Computed values

| compound | space group | system | theory | result | measured |
|---|---|---|---|---|---|
| Mo3Se2S2Te2 | Cm | at 1.5 GPa | r2SCAN+rVV10 | longest distance from S to its first shell of neighbours 2.423 Å; change in volume -3.366 % | - |
| CuSnAgIn | Pmm2 | - | PBEsol | density 8.463 g/cm³; mean distance to the nearest neighbour 2.760 Å; lattice constant a 4.198 Å; lattice constant b 6.025 Å; lattice constant c 6.283 Å; mean distance from the Sn site to its 12 nearest neighbours 3.175 Å | - |
| trigonal Pb2SSe | P3m1 | cell parameters taken from Hg2SSe | r2SCANh | calculated band gap 0.51 eV | unstrained PbS0.5Se0.5 (alloy, Fm-3m): band gap = 0.33 eV (300 K) |
| orthorhombic MnO2 | Pnnm | (001) biaxial strain, ε = +1.5% | PBEsol | volume 9.2 Å³/atom | unstrained MnO2 (P42/mnm): volume = 9.26 Å³/atom (diffraction) |
| SrVF6 | R-3m | spins alternating (0001) planes | optB88-vdW | largest spin moment on one atom 0.896 μB | - |
| rhombohedral Pb3MgSe2Te2 | R3m | under biaxial strain of -3% in the (10-10) plane, other dimensions fixed | AK13 | calculated smallest direct gap 1.500 eV | - |
| cubic Pd | Fm-3m | - | r2SCAN | density of states within about 0.2 eV of the Fermi level 2.162 states/eV per atom; mean Fermi velocity 2.928 10⁵ m/s; energy relative to the bcc structure -43.72 meV/atom | - |
| monoclinic Ni5PtCoPd3 | Pm | - | r2SCAN | density of states within about 0.2 eV of the Fermi level 1.000 states/eV per atom; spin polarisation near the Fermi level -70.67 %; largest spin moment on one atom 2.018 μB | - |
| VPt3 | Pmmn | - | HSE06 | volume 14.4 Å³/atom | VPt3 (Pm-3m): volume = 14.59 Å³/atom (diffraction) |
| alpha-Al4SiC4 | - | +1% uniaxial deformation along [0001] | PBEsol | energy relative to the unstrained cell 1.259 meV/atom; uniaxial stress, positive in tension 3.634 GPa | - |
| 15R-ZnS | - | - | rVV10 | calculated band gap 1.79 eV | ZnS (sphalerite, F-43m): band gap = 3.6 eV (at Γ) |
| orthorhombic Al5SeS4 | Immm | - | r2SCAN | bulk modulus 69 GPa | - |